DFT-PBEsol predicts that YSc2GaN4 in #160 (remark: doubtful: it includes the strain energy of another functional's geometry) has an energy of formation of -1.54 eV/atom.

PW91 gives rock-salt indium nitride in #225 a volume of 13.1 Å³/atom. Experimentally, InN (P63mc) has a volume of 15.39 Å³/atom (diffraction).

PET-OMat-S (machine-learned potential) predicts that Cd2Mn3O8 in #12 (under biaxial strain of +3% in the (010) plane, other dimensions fixed) has an energy relative to the unstrained cell of 18.41 meV/atom and a mean in-plane stress, positive in tension of 7.712 GPa.

Tersoff (force field) gives ST12 carbon a shear modulus (Hill average) of 250.1 GPa, a Young's modulus (Hill average) of 570.9 GPa, an energy relative to the R-3 structure of 224.1 meV/atom, a Poisson's ratio (Hill average) of 0.141, a Vickers hardness (empirical estimate) of 37.76 GPa and a longitudinal speed of sound in a polycrystal of 13.14 km/s. Experiment gives C (diamond, Fd-3m) a shear modulus of 511.1 GPa (single crystal, unrelaxed, resolved on {111}<110> slip system, from measured elastic constants), a Young's modulus of 1000 GPa (298 K), a Poisson's ratio of 0.07 (CVD), a Knoop hardness of 7000 kgf/mm² (natural) and a longitudinal speed of sound of 18.3 km/s (average longitudinal velocity).